* AlBN2 (P3m1), -1.5% biaxial strain in the (0001) plane: PBE lattice parameter along the a axis 2.817 Å, lattice constant c 9.431 Å, density 3.372 g/cm³, ⟨dNN⟩ 1.657 Å, smallest first-neighbour distance of nitrogen 1.524 Å, first-shell N bond distance (max.) 1.901 Å
* GdPtPdAs₂ (P4/nmm): PBE+U lattice parameter along the a axis 4.447 Å, lattice constant c 9.846 Å
* GeC₅ (P3m1), +1.2% biaxial strain in the (0001) plane: PBEsol lattice parameter along the a axis 2.800 Å, lattice constant c 6.870 Å, density 4.724 g/cm³, ⟨dNN⟩ 1.595 Å, smallest first-neighbour distance of carbon 1.503 Å, first-shell C bond distance (max.) 1.698 Å
* In₂SbAs (P4̄m2), at 4 GPa: PBE lattice parameter along the a axis 4.423 Å, lattice constant c 6.238 Å, density 5.802 g/cm³, ⟨dNN⟩ 2.676 Å
* In₂Al₅ (C2/m), -1% biaxial strain in the (100) plane: LDA lattice parameter along the a axis 9.049 Å, lattice constant b 2.936 Å, lattice constant c 9.865 Å, density 4.643 g/cm³, ⟨dNN⟩ 2.791 Å, smallest first-neighbour distance of aluminum 2.738 Å
* delafossite LuAgO₂: r²SCAN lattice parameter along the a axis 3.410 Å, lattice constant c 18.71 Å, density 8.328 g/cm³, ⟨dNN⟩ 2.107 Å; vs experiment: a = 3.409, c = 18.588 Å (powder XRD)
* Sb₁₀Te₃ (R3̄m), +3% biaxial strain in the (0001) plane: PBEsol lattice parameter along the a axis 4.445 Å, lattice constant c 71.30 Å, density 6.534 g/cm³, ⟨dNN⟩ 3.004 Å, smallest first-neighbour distance of tellurium 3.041 Å, first-shell Te bond distance (max.) 3.398 Å; vs experiment: unstrained Sb10Te3 (R-3m): a = 4.289, c = 75.51 Å (293 K, diffraction)
* Bi₃V₃N₈ (Pm), -1.2% uniaxial strain along [100]: PBE lattice parameter along the a axis 7.934 Å, lattice constant b 3.331 Å, lattice constant c 9.244 Å, density 6.107 g/cm³, ⟨dNN⟩ 1.920 Å, smallest first-neighbour distance of bismuth 2.205 Å
* Cs₄NaLiSb₂Cl₁₂ (I4/mmm), -1% uniaxial strain along [001]: PBEsol lattice parameter along the a axis 10.66 Å, lattice constant c 10.47 Å, density 3.435 g/cm³, ⟨dNN⟩ 2.812 Å, smallest first-neighbour distance of cesium 3.736 Å, first-shell Cs bond distance (max.) 3.773 Å
* In₂SSe₂ (P3̄m1), -1% biaxial strain in the (0001) plane: r²SCAN+D3(BJ) lattice parameter along the a axis 3.866 Å, lattice constant c 9.470 Å, density 5.686 g/cm³, ⟨dNN⟩ 2.663 Å, smallest first-neighbour distance of indium 2.617 Å, first-shell In bond distance (max.) 2.845 Å
* Nb₂O₅ (Cmmm): PBE lattice parameter along the a axis 3.851 Å, lattice constant b 13.18 Å, lattice constant c 3.881 Å, density 4.481 g/cm³, ⟨dNN⟩ 1.943 Å, smallest first-neighbour distance of niobium 1.910 Å; vs experiment: Nb2O5 (monoclinic): density 4.6 g/cm³
* Co₂Al₁₃Cd (Amm2), +1% biaxial strain in the (001) plane: PBE lattice parameter along the a axis 8.633 Å, lattice constant b 5.335 Å, lattice constant c 11.56 Å, density 3.624 g/cm³, ⟨dNN⟩ 2.552 Å, smallest first-neighbour distance of cobalt 2.420 Å
* SnZnS₂ (P6̄m2): rev-vdW-DF2 lattice parameter along the a axis 3.840 Å, lattice constant c 17.49 Å, density 3.692 g/cm³, ⟨dNN⟩ 2.428 Å
* CaCu2O2 (I41/amd): r²SCAN lattice parameter along the a axis 5.241 Å, lattice constant c 9.547 Å, density 5.044 g/cm³, ⟨dNN⟩ 1.933 Å, smallest first-neighbour distance of calcium 2.278 Å, first-shell Ca bond distance (max.) 2.278 Å
* SnWS4 (P-6m2): rev-vdW-DF2 lattice parameter along the a axis 3.386 Å, lattice constant c 12.19 Å, density 5.910 g/cm³, ⟨dNN⟩ 2.515 Å
* Fe₂CoPd (P4/mmm): PBE lattice parameter along the a axis 2.743 Å, lattice constant c 6.749 Å, density 9.062 g/cm³, ⟨dNN⟩ 2.516 Å, smallest first-neighbour distance of iron 2.457 Å, first-shell Fe bond distance (max.) 3.018 Å
* InGa₂AlO₆ (R3), -2% uniaxial strain along [0001]: PBE lattice parameter along the a axis 5.141 Å, lattice constant c 13.47 Å, density 6.096 g/cm³, ⟨dNN⟩ 1.946 Å, smallest first-neighbour distance of oxygen 1.888 Å, first-shell O bond distance (max.) 2.117 Å
* WMoN₂ (P6̄m2): PBE lattice parameter along the a axis 2.871 Å, lattice constant c 5.759 Å, density 12.43 g/cm³, ⟨dNN⟩ 2.181 Å
* TaNbN (P3m1): PBEsol lattice parameter along the a axis 3.099 Å, lattice constant c 4.797 Å, density 11.98 g/cm³, ⟨dNN⟩ 2.152 Å
* Ag5CuIn2 (Pmm2), +2% uniaxial strain along [010]: PBE lattice parameter along the a axis 4.755 Å, lattice constant b 6.019 Å, lattice constant c 5.124 Å, density 9.426 g/cm³, ⟨dNN⟩ 2.911 Å, smallest first-neighbour distance of indium 2.891 Å
* PbZnSSe (P4/mmm): r²SCAN lattice parameter along the a axis 3.988 Å, lattice constant c 5.811 Å, density 6.894 g/cm³, ⟨dNN⟩ 2.820 Å, smallest first-neighbour distance of zinc 2.820 Å, first-shell Zn bond distance (max.) 2.905 Å
* In₂GaS₃ (Immm), -1.5% biaxial strain in the (001) plane: PBE lattice parameter along the a axis 3.834 Å, lattice constant b 5.634 Å, lattice constant c 11.95 Å, density 5.088 g/cm³, ⟨dNN⟩ 2.739 Å, smallest first-neighbour distance of sulfur 2.714 Å
* CdSnGe2O7 (C2), +1% uniaxial strain along [100]: r²SCAN lattice parameter along the a axis 6.981 Å, lattice constant b 8.641 Å, lattice constant c 4.849 Å, density 5.671 g/cm³, ⟨dNN⟩ 1.817 Å, smallest first-neighbour distance of oxygen 1.739 Å
* Zr₄TiN₅ (C2/m), +1.5% biaxial strain in the (001) plane: PBE lattice parameter along the a axis 10.80 Å, lattice constant b 3.252 Å, lattice constant c 7.809 Å, density 6.734 g/cm³, ⟨dNN⟩ 2.232 Å, smallest first-neighbour distance of titanium 2.218 Å